Computed values

* HP-LaPdSn: DFT (r2SCAN) formation energy from the elements -0.98 eV per atom
* D019 Fe₃Sn: DFT-PBEsol smallest principal value of the phonon-limited resistivity tensor at room temperature 13.20 μΩ·cm, mean spin polarization of the phonon-limited electrical conductivity 55 %, magnitude of the average transport spin polarization (electron–phonon scattering only) 55 %, maximum spin polarization of the phonon-limited current over all directions 56 %
* AlBN₂ (R3̄m, #166): hybrid DFT (HSE06) computed Eg 4.01 eV
* TiIn₃ (Cmmm, #65): DFT (r2SCAN) formation energy from the elements -0.17 eV per atom
* Tl₂AgCuS₂ (Pccm, #49): DFT (r2SCAN) ion-clamped dielectric constant 12.25, minimum optical vibrational frequency 29 cm^-1, frequency of the highest optical mode at the Γ point (LO–TO splitting included) 244 cm^-1, vibrational frequency of copper moving in phase with its own copies 80 cm^-1
* LaNiRhAs2 (P4/nmm): DFT (r2SCAN) theoretical density 8.31 g/cm^3, energy relative to the most stable decomposition products 34 meV atom⁻¹, E_coh per atom 4.93 eV per atom, total DOS at the Fermi energy 0.48 per eV per atom
* Rh₃Sn (I4/mmm, #139): DFT (r2SCAN) formation energy from the elements -0.27 eV per atom
* B₄P₄N₄Se₃ (Cm, #8): hybrid DFT (HSE06) computed Eg 2.94 eV
* Cs2HgF4 (I4/mmm): DFT (r2SCAN) theoretical density 5.75 g/cm^3, energy relative to the most stable decomposition products -8 meV atom⁻¹, E_coh per atom 3.17 eV per atom
* NbPd₃In₂ (P4/mmm, #123): DFT (r2SCAN) hyperbolic bandwidth 0.00 eV, chroma C* 4, CIE 1976 lightness (L*) 75, redness (a*) -4, b* color value (+ yellow, − blue) -1, lowest plasma energy Ep over electric-field directions 5.38 eV
* NaGeBr₃ (R3̄, #148): DFT (r2SCAN) electronic part of the relative permittivity at the r²SCAN level 3.47
* RhPtP (F-43m): DFT-PBEsol net spin moment 0.00 μB per atom
* BaNb₂O₆ (Pbam, #55): DFT (r2SCAN) formation energy from the elements -3.12 eV per atom
* PbHg₂SeS₂ (C2, #5): HSE06+D3 formation energy from the elements -0.35 eV per atom
* Sb₃AsO₆ (P1̄, #2): DD-RSH-CAM with spin-orbit coupling computed Eg 4.78 eV
* BaBi (P63/mmc): DFT-PBE theoretical density 6.27 g/cm^3, energy relative to the most stable decomposition products 9 meV atom⁻¹, E_coh per atom 3.10 eV per atom, total DOS at the Fermi energy 0.41 per eV per atom
* Au2Se (Pn-3m): an independent-particle absorption spectrum (r2SCAN, shifted to HSE06's gap) threshold energy hν for an absorption coefficient of 1 per micron 3.61 eV, high-frequency dielectric constant ε∞ in the independent-particle approximation 6.36, νd 11.7, difference in optical absorption threshold between polarizations 0.00 eV, computed absorption onset offset E_onset − Eg 0.80 eV
* La₃Si₂As₂ (R3̄m, #166): PBEsol, Reuss's bound at 300 K Reuss lower bound on the bulk modulus at room temperature from GGA-PBEsol 73.4 GPa
* BaBeGeO4 (I-4): DFT (r2SCAN) energy relative to the most stable decomposition products 11 meV atom⁻¹
* LiBiTe2 (Pmn21): r2SCAN+D4 formation energy from the elements -0.49 eV per atom
* TaNbO2I4 (Cm): r2SCAN+rVV10 V/N 26.9 Å³ per atom
* Li₂Tl₂SiO₄ (I4̄2m, #121): hybrid DFT (HSE06) computed smallest valence-to-conduction band separation at the same k-point 3.90 eV
* Ra3BaI8 (Pm-3m): DFT (r2SCAN) ion-clamped dielectric constant 3.49
* CsLa2Te3 (R3m): DFT-PBEsol room-temperature resistivity 81.5 μΩ·cm
* Ra₂BiTaO₆ (I4/m, #87): DFT (r2SCAN) formation energy from the elements -2.71 eV per atom
* KMnOBr₂ (P4/mbm, #127): r2SCAN+rVV10 conduction-band effective mass 1.47 m0
* KYCdTe₃ (Cmcm, #63): DD-r2SCANH with spin-orbit coupling computed Eg 2.36 eV
* Tl₂Cu₂HfTe₄ (C222, #21), temperature: 300: Boltzmann equation in r2SCAN+rVV10 r²SCAN+rVV10 κl,avg at room temperature 0.32 W/mK
* Y2SbO2 (P-3m1): r2SCAN+rVV10 lowest plasma energy Ep over electric-field directions 0.43 eV, solar-weighted absorptance of a planar surface 56 %, localised surface plasmon Q factor (−ε1/ε2) for 633 nm light 0.00, reflectance R at λ = 633 nm 49 %
* WMoSe4 (P-6m2): r2SCAN+D4 minimum energy spacing between the highest and second-highest valence bands near the band edge 0.19 eV, minimum eigenvalue of the hole effective-mass tensor 0.76 m0, maximum eigenvalue of the hole effective-mass tensor 1.70 m0, vertical energy spacing from the valence band edge to the next band below 0.73 eV, average effective mass of the heavier carrier 0.93 m0
* Rb₂AgSbCl₆ (I4/m, #87): r2SCAN+rVV10 maximum eigenvalue of the hole effective-mass tensor 0.81 m0, vertical energy spacing from the valence band edge to the next band below 1.17 eV, smallest splitting between the lowest and next conduction bands near the conduction band minimum 1.44 eV, minimum energy spacing between the highest and second-highest valence bands near the band edge 1.02 eV, highest conduction- or valence-band effective mass m* in any direction 0.81 m0, maximum DOS mass md* of the two carrier types 1.24 m0
* Ca(SCN)2 (P21/c): r2SCAN+rVV10 V/N 18.8 Å³ per atom; vs expt.: Ca(SCN)2 (C2/c): volume 17.37 Å³/atom (diffraction)